First-principles data

compound  symmetry  experimental value  functional  bulk modulus [GPa]
Ba3 Ca1 S4  Cmmm  -  GAM  42
Ge2 La1 Ni4  I4/mcm  -  DFT-PBEsol  152
Bi6 Mo1 O12  R-3  -  PET-MAD-S 1.6 (machine-learned potential)  66
Sb2Te3 (diantimony tritelluride)  C2/m  Sb2Te3 (R-3m): bulk modulus = 30.2 GPa (powder, high-pressure X-ray diffraction)  BEEF-vdW  21
I6 Mg2 Sr1  C2/m  -  SevenNet-l3i5+D3(BJ) (machine-learned potential)  15
Cr2 Rh2 Ta7 V1  Cm  -  DFT-PBEsol  235
Cd1 Hg1 S5 Zn3  Pm  -  Stillinger-Weber (force field)  84
AuAg3In8  Pm-3m  -  SevenNet-0 (machine-learned potential)  43
N2 V1 Zr2  C2/m  -  DFT-PBEsol  216
NiCuZnAl  F-43m  -  DFT-PBEsol  153
Cu1 Sc6 Te2  P-62m  -  DFT (r2SCAN)  76
Ag6 Ba2 Sr1  P6/mmm  -  hybrid DFT (HSE06)  32